Simulation summary

| compound | symmetry | theory | average volume per atom [Å³ per atom] | expt. |
|---|---|---|---|---|
| Tl2CdSnTe4 | I-42m | r2SCAN+rVV10 | 33 | volume 32.02 Å³/atom (175 K, diffraction) |
| Sr2YSbO6 | Fm-3m | r2SCAN meta-GGA | 14 | - |
| YAgZnP2 | P3m1 | BEEF-vdW | 20 | - |
| rock salt tin antimonide | Fm-3m | r2SCAN+rVV10 | 28 | volume 28.79 Å³/atom (diffraction) |
| KTlSe2 | R-3m | r2SCAN meta-GGA | 29 | - |
| trigonal rubidium hexafluorogermanate | - | r2SCAN+rVV10 | 15 | volume 15.61 Å³/atom (diffraction) |
| KTlO2 | R-3m | r2SCAN meta-GGA | 16 | - |
| NaInSe2 | R-3m | r2SCAN meta-GGA | 24 | volume 23.79 Å³/atom (diffraction) |
| NaZnSb | P63mc | r2SCAN meta-GGA | 23 | NaZnSb (P4/nmm): volume 24.61 Å³/atom (diffraction) |
| LiBaAs | P-6m2 | r2SCAN meta-GGA | 27 | - |
| TmPt2Si2 | I4/mmm | r2SCAN meta-GGA | 17 | volume 16.73 Å³/atom (diffraction) |
| NaTaN2 | R-3m | r2SCAN+rVV10 | 12 | - |
| Ta4NiSi | P4/mcc | r2SCAN meta-GGA | 16 | - |